formula & symmetry & case & functional & remark & result & experiment \\
\hline
Mg₂SSe & #115 & +2.4% biaxial strain in the (001) plane & GW (G₀W₀@PBEsol) & - & calculated minimum direct band gap 4.127 eV & - \\
Ge₃SiO₈ & #3 & +4.5% uniaxial strain along [100] & GGA-PBE & - & lowest ω_opt(Γ) (< 0 if imaginary) 180.7 cm⁻¹; direction-averaged optical dielectric constant 4.481; mean long-wavelength refractive index 2.117 & - \\
NiAs-type ZrTe & #194 & - & LAK & - & atomic volume 25.0 Å3/atom & volume = 22.49 Å³/atom (diffraction) \\
GeBiSb₃Te₇ & #156 & - & LDA & - & K0 44 GPa & - \\
TiNbRu4 & F-43m & - & LDA & - & atomic volume 14.7 Å3/atom & - \\
InAlP₂ & #115 & - & GW (G₀W₀@PBE) & - & calculated minimum direct band gap 2.476 eV & In0.5Al0.5P (zincblende random alloy, F-43m): smallest direct gap = 2.6 eV (film, low-temperature optical absorption) \\
HfIr2NiSi4 & Pm & - & PET-OMat-S (machine-learned potential) & without LO-TO splitting & highest-frequency Γ mode without LO–TO splitting 390 cm⁻¹ & - \\
Re4S5Se3 & P3m1 & on the lattice of W4S5Se3 & PBE+D3(BJ) & - & electronic DOS in a window of about ±0.4 eV centered on the Fermi energy 0.802 states/eV per atom; spin polarization near the Fermi level 7.46 %; largest local magnetic moment (spin contribution) 0.346 μ_B & - \\
VNbCB & #160 & +2% uniaxial strain along [0001] & r2SCAN+rVV10 & - & electronic DOS in a window of about ±0.2 eV centered on the Fermi energy 0.464 states/eV per atom; average band velocity magnitude at EF 3.888 10⁵ m/s; strain energy 4.793 meV per atom; longitudinal stress in uniaxial tension (+) or compression (−) 7.482 GPa & - \\
W₂SSeTe₂ & #156 & - & HSE06@PBE & - & calculated band gap Eg 0.90 eV & - \\
RuCoNiSi₆ & #156 & +1% biaxial strain in the (10-10) plane & GGA-PBEsol & - & calculated band gap Eg 0.00 eV & - \\
Mg6S4TeSe & R3 & - & GGA-PBEsol & - & calculated minimum direct band gap 2.569 eV & - \\
BaSr2Sn3O9 & P4/mmm & - & r²SCAN & - & electron effective mass 0.22 m0 & - \\
W₃MoO₁₂ & #107 & -1.2% biaxial strain in the (001) plane & GGA-PBEsol & doubtful & electron effective mass 0.24 m0 & - \\
ZrTiSi₄ & #59 & - & LDA & - & electronic DOS in a window of about ±0.4 eV centered on the Fermi energy 0.263 states/eV per atom & - \\
Ni₃Cu & #65 & - & WC & doubtful: it includes the strain energy of another functional's geometry & formation energy 0.04 eV per atom & - \\